Calculated properties

According to SCAN, GaAlAs2 (space group P3m1) (+1.5% biaxial strain in the (0001) plane) has a volume of 23.4 Å^3/atom.
At the r2SCAN+SOC level, MgScPt (space group Cmcm) ((001)-plane biaxial strain: -4.5%) shows a volume of 17.9 Å^3/atom.
At the PET-OMAD-S (machine-learned potential) level, Ge3Si2 (space group Imm2) shows a volume of 21.5 Å^3/atom.
According to HISS, HfPdZn2 (space group P4/mmm) has a volume of 16.5 Å^3/atom.
At the MACE-MPA-0 (machine-learned potential) level, Cu2GeS3 (space group Imm2) (-2.25% uniaxial strain along [010]) shows a volume of 18.5 Å^3/atom.
According to HISS+SOC, Cs2SnCl2I2 (space group I4/mmm) ((100)-plane biaxial strain: -0.8%) has a volume of 42.6 Å^3/atom.
According to r2SCAN+rVV10, h-boron nitride (space group P63/mmc) (at a pressure of 6 GPa) has a volume of 7.9 Å^3/atom. Experiment gives BN (P63/mmc) at ambient pressure a volume of 9.04 Å³/atom (diffraction).
At the DFT (PBEsol) level, Zr2Cu3Ga (space group R-3m) shows a volume of 15.1 Å^3/atom.